Computed values

Within DFT (r2SCAN), In2AlGaTe4 (space group I-42m) is found to have an E_form of -0.41 eV/atom. Within evGW@r2SCAN, La2SrS2F4 (space group I4/mmm, #139) is found to have a calculated smallest direct gap of 4.397 eV. WC-type tantalum carbide (sheared by +1.12% between the [11-20] and [1-100] axes) was studied in hybrid DFT (HSE06), where its frequency of the lowest Γ-point optical mode (negative values denote imaginary frequencies) equals 504.5 cm^-1. Cu3Na2KP2 (space group R-3m, #166) was studied in DFT (PBEsol), where its frequency of the lowest Γ-point optical mode (negative values denote imaginary frequencies) equals 105.9 cm^-1. Within DFT (r2SCAN), Ir3Ru (space group I4/mmm, #139) is found to have a ρλ figure of merit for basal-plane transport of 3.911 10⁻¹⁶ Ω m² and a ρλ along the c-axis of 4.198 10⁻¹⁶ Ω m². LiAg2AlF6 (space group Fm-3m) was studied in PET-MAD-S 1.6 (machine-learned potential), where its longitudinal wave speed c_L in a polycrystal equals 4.717 km s⁻¹, its S-wave velocity of the polycrystalline material equals 2.430 km s⁻¹ and its Debye temperature derived from elastic moduli equals 364.2 K. Pt4Cu (space group I4/m, #87) (+1.6% biaxial strain parallel to (001), zero out-of-plane strain) was studied in DFT (PBEsol) (remark: without LO-TO splitting), where its highest Γ-point phonon frequency equals 172 cm^-1. Within DFT (PBEsol), CoSbTe (space group P213, #198) (remark: doubtful: the gap is so narrow that the bands may be inverted) is found to have a reciprocal of the direction-averaged inverse hole effective mass of 0.319 m₀. Within hybrid DFT (HSE06), Cu3Pt (space group C2/m, #12) is found to have an E_form of -0.15 eV/atom. Measurements on Cu3Pt (Pm-3m) find a formation enthalpy of -43.2 kJ/mol, or -0.112 eV per atom. SrSiF (space group R-3m, #166) was studied in SOGGA11 (remark: doubtful: it relaxed to a cell whose proportions differ from the given one's by over 8%), where its bulk modulus B equals 30 GPa. Within PBEsol+D3(BJ), AgBPbO4 (space group I-4, #82) is found to have a N(E) within ~0.2 eV of E_F of 0.299 states/eV per atom. black phosphorus (space group Cmce, #64) was studied in rVV10, where its average volume per atom equals 20.4 Å³/atom. When it is measured, the volume is 19.03 Å³/atom (293 K, diffraction). Within rev-vdW-DF2, ordered Zn1.5Hg0.5WO4 (space group P1, #1) (uniaxial [001] strain of +2.4%, laterally clamped) is found to have a calculated VBM–CBM gap of 1.41 eV. Within hybrid DFT (HSE06), KCd2AlS4 (space group I-42m) is found to have a calculated VBM–CBM gap of 2.53 eV. Within DFT (r2SCAN), AlAgSiSe4 (space group I-4, #82) (+1% strain applied along the [001] axis) is found to have an average transverse strain of -0.413 %. Within hybrid DFT (HSE06), Pb7HgTe8 (space group Pmmm) is found to have a calculated smallest direct gap of 0.978 eV.